## W2MoSe6, two-dimensional (2D) nanosheet
SCAN results
ionization potential: 5.34 eV

## HfTiCN [P3m1], on the lattice of HfZrCN
PBE+SOC results
density of states within about 0.2 eV of the Fermi level: 0.445 states/eV per atom
mean Fermi velocity: 3.587 10⁵ m/s

## SrZn2P2 [P-3m1, #164]
GGA-PBEsol results
volume: 19.9 Å³ per atom

## rubidium hexachlorotellurate(IV) (Rb2TeCl6) [Fm-3m, #225]
GGA-PBEsol results
volume: 29.8 Å³ per atom
expt.: volume 29.77 Å³/atom (diffraction)